r²SCAN predicts that Al<sub>2</sub>PSb in #26 (+0.5% biaxial strain parallel to (001)) has a minimum optical phonon frequency ω<sub>min</sub> at the Γ point (imaginary modes negative) of 58.74 cm⁻¹, a lattice thermal conductivity at 300 K, averaged over x, y and z of 31.38 W m⁻¹ K⁻¹ and a direction-averaged lattice contribution to the thermal conductivity at 300 K with every element isotopically pure of 31.90 W m⁻¹ K⁻¹.

rVV10 predicts that BaSrSTe in #160 has a direction-averaged hole mass m<sub>h</sub> (harmonic mean) of 0.460 mₑ.

r²SCAN+rVV10 predicts that SrZnO<sub>2</sub> in #63 has a calculated direct band gap of 2.698 eV. Experiment gives SrZnO2 (Pnma) a band gap of 3.95 eV (nanostructure, optical absorption edge).

r²SCAN gives TiCoBi in #216 (remark: without LO-TO splitting) a maximum zone-center phonon frequency (no LO-TO splitting) of 239 cm⁻¹.

r²SCAN gives In2Al3P2Sb3 in R3m (at 1 GPa) a mean atomic volume of 27 Å³ per atom.

HSE predicts that Ta<sub>2</sub>W<sub>2</sub>Mo in #12 has a calculated energy gap of 0.0 eV.

AM05 predicts that Pt7Au in Fm-3m has a mean atomic volume of 15 Å³ per atom.

SOGGA predicts that Na<sub>2</sub>ScO<sub>6</sub>Cl in #148 has an average electron effective mass of 0.90 mₑ.

HSE gives NbV5Ir2 in P-4m2 a mean atomic volume of 14 Å³ per atom.

LDA+SOC predicts that Cr<sub>4</sub>Te<sub>3</sub>Se<sub>5</sub> in #146 has a net magnetic moment μ of 0.8 μ_B/atom.

SevenNet-0 (machine-learned potential) gives TlNO<sub>3</sub> in #160 (remark: without LO-TO splitting) a maximum zone-center phonon frequency (no LO-TO splitting) of 1279 cm⁻¹.

SCAN predicts that CdLaYAl in #216 (same cell size and shape as MgLaYAl) has a calculated energy gap of 0.0 eV.

GGA-PBEsol gives NaGaSe2O8 in C2/m a formation energy per atom of -1.1 eV per atom.

WC gives LaScPt2Zn in I-4m2 (+1.5% biaxial strain in the (001) plane) an electronic density of states near the Fermi level (within about 0.2 eV) of 0.739 states/eV per atom.

MACE-MPA-0 (machine-learned potential) gives BaCd2O3 in Immm a compression modulus of 93 GPa.

vdW-DF-cx predicts that SrGa<sub>3</sub>Al<sub>4</sub> in #123 has an electronic density of states near the Fermi level (within about 0.2 eV) of 0.238 states/eV per atom.

GGA-PBEsol predicts that TaNbPt2 in C2/m (+2.4% biaxial strain in the (001) plane, other dimensions held) has an electronic density of states near the Fermi level (within about 0.2 eV) of 0.860 states/eV per atom, a total energy per atom referenced to zero strain of 33.15 meV per atom and a mean in-plane stress σ<sub>∥</sub> (positive = tensile) of 12.95 GPa.

B3LYP predicts that GaAlN2 in R3m (-1% biaxial strain in the (0001) plane) has a calculated direct band gap of 4.567 eV.

LDA (VWN) gives GeSiC2 in P-4m2 (+2% biaxial strain in the (001) plane) a calculated energy gap of 1.6 eV.

r²SCAN predicts that LuH<sub>2</sub>S<sub>2</sub>Cl in #11 has an average electron effective mass of 0.68 mₑ.

DFT-LDA gives B3 BeTe a formation energy per atom of -0.4 eV per atom.

AM05 predicts that CrB-type YSi in Cmcm (+0.8% uniaxial strain along [100]) has an electronic density of states near the Fermi level (within about 0.2 eV) of 0.535 states/eV per atom and a mean magnitude of the group velocity on the Fermi surface of 4.333 10⁵ m/s.

GGA-PBEsol gives MnCr<sub>2</sub>Se<sub>4</sub> in #2 (-1% biaxial strain parallel to (001)) a mean atomic volume of 18 Å³ per atom.

r²SCAN predicts that Ag<sub>4</sub>TiTe<sub>2</sub>S<sub>2</sub> in #5 has a direction-averaged hole mass m<sub>h</sub> (harmonic mean) of 0.929 mₑ, a maximum zone-centre phonon frequency ω<sub>max</sub> of the modelled cell of 385.5 cm⁻¹ and an energy of mixing ΔE<sub>mix</sub> (reference states: Ag<sub>4</sub>TiTe<sub>4</sub> and Ag<sub>4</sub>TiS<sub>4</sub>, both in space group I-42m) of 2.171 meV per atom.